Task: estimate the GGA-PBE result for the (010) facet of Ge2BiSbTe5 (space group Cm) (6.2 Å slab).
Answer: mean nearest-neighbor separation 2.793 Å, distance between the top and bottom atomic planes of the slab 3.620 Å and shortest interatomic distance 2.731 Å

Q: What does rVV10 give for YSc2In2N5 (space group C2/m)?
A: The calculated band gap E_g is 1.42 eV.

Q: What does PET-OMat-S (machine-learned potential) give for a W dopant on a Hf site (W_Hf) (site 5 of 5) in Hf7TiC4N4 (space group Pmm2) (1 in every 14 substituted)?
A: The energy of substitution is 3.31 eV.

Q: What does SevenNet-l3i5 (machine-learned potential) give for a neutral interstitial H atom (H_i) in Na3HfF8 (space group Cmcm) (24-atom cell, μ_i = μ_i(pure element))?
A: The defect formation enthalpy ΔH_f is -3.57 eV.

Q: What does GGA-PBEsol give for a neutral Ti vacancy in C54 TiSi2 (space group Fddd) (36-atom cell)?
A: The near-Fermi-level density of states (DOS, window half-width ≈ 0.4 eV) is 0.414 states/eV per atom.

Q: What does LDA give for c-BN?
A: The B_0 is 394 GPa.
Experiment gives it a bulk modulus of 369 GPa (cubic).

Task: estimate the GGA-PBE result for Hf3SnC4 (space group P-43m).
Answer: formation enthalpy 0.00 eV per atom

Q: What does rev-vdW-DF2 give for the (001) facet of naquite (FeSi) (8.9 Å slab) (remark: doubtful: the average over energy may be far from the value at the Fermi level itself, and can even change the other way)?
A: The near-Fermi-level density of states (DOS, window half-width ≈ 0.2 eV) is 1.286 states/eV per atom.

Task: estimate the HSE06@PBE result for a two-dimensional structure of HfSSe (space group P2/m) (2L).
Answer: calculated min. direct gap 1.443 eV

Q: What does GGA-PBEsol give for the (100) facet of ZrO2 (space group P4_2/nmc) (5.4 Å slab)?
A: The ionization potential is 5.01 eV.

Q: What does GGA-PBE give for a neutral Cd vacancy (site 1 of 4) in Cd4ZnSe4Te (space group Cm) (30-atom cell, from the pure elements)?
A: The defect formation enthalpy ΔH_f is 2.11 eV.

Q: What does SevenNet-0 (machine-learned potential) give for RhIrO4 (space group Cmmm)?
A: The atomic volume is 10.9 Å3/atom.

Task: estimate the r²SCAN result for the (100) facet of SrCu2As2 (space group I4/mmm) (8.3 Å slab).
Answer: mean nearest-neighbor separation 2.527 Å, distance between the top and bottom atomic planes of the slab 6.557 Å and shortest interatomic distance 2.356 Å

Task: estimate the GGA-PBE result for O substituting for N in willemite-II Si3N4 (space group I-43d) (1 in 16).
Answer: lattice parameter along the a axis 6.529 Å, average bond length at the dopant site (3 nearest neighbors) 1.841 Å and change in average atomic volume 0.977 %

Task: estimate the LDA result for neutral Ta on the Hf site (Ta_Hf) (next to 4 Hf and 10 Si) in Hf3TaSi8 (space group C222) (24-site supercell).
Answer: near-Fermi-level density of states (DOS, window half-width ≈ 0.4 eV) 0.253 states/eV per atom

Task: estimate the r²SCAN result for the (010) facet of TiSiN2O (space group Cc) (11.6 Å slab).
Answer: electron affinity (EA) 3.16 eV

Task: estimate the GGA-PBEsol result for a neutral Ge-site vacancy (V_Ge) (site 4 of 5) in PbSi4Ge5 (space group Cm) (30-atom cell, μ_i = μ_i(pure element)).
Answer: defect formation enthalpy ΔH_f 2.36 eV

Q: What does LDA give for a sheet of Hf2ZrS6 (space group R-3) (1 layer)?
A: The ionization potential is 6.33 eV.

Task: estimate the MACE-MPA-0 (machine-learned potential) result for cubic SrSnO3 (space group Pm-3m).
Answer: atomic volume 13.9 Å3/atom
Experimentally, SrSnO3 (Pnma) has a volume of 13.07 Å³/atom (diffraction).

Task: estimate the r²SCAN result for the (100) facet of ordered Sn0.5Ge0.5O2 (space group P-42_1m) (4.6 Å slab).
Answer: mean nearest-neighbor separation 1.802 Å, distance between the top and bottom atomic planes of the slab 4.489 Å and shortest interatomic distance 1.733 Å

Task: estimate the LDA result for an In dopant on a Pb site (In_Pb) (site 2 of 2) in Pb4CdSnTe6 (space group P-3m1) (1 in every 12 substituted) (remark: doubtful: it includes the strain energy of another functional's geometry).
Answer: energy of substitution 0.31 eV

Task: estimate the GGA-PBEsol result for the (11-20) facet of GaAlNAs (space group P3m1) (3.5 Å slab).
Answer: mean nearest-neighbor separation 1.956 Å, distance between the top and bottom atomic planes of the slab 2.942 Å and shortest interatomic distance 1.787 Å

Task: estimate the GGA-PBEsol result for a F dopant on an O site (F_O) in rocksalt BaO (space group Fm-3m) (1 in every 16 substituted) (remark: doubtful: the moment doesn't fit the electron count, so bands are partly filled on this k-mesh).
Answer: total spin moment per cell 0.778 μ_B and maximum atom-resolved spin moment 0.011 μ_B

Q: What does GGA-PBE give for ordered Hf0.5Ti0.5Si (space group Pmn2_1) (remark: doubtful: it includes the strain energy of another functional's geometry)?
A: The formation enthalpy is -0.79 eV per atom.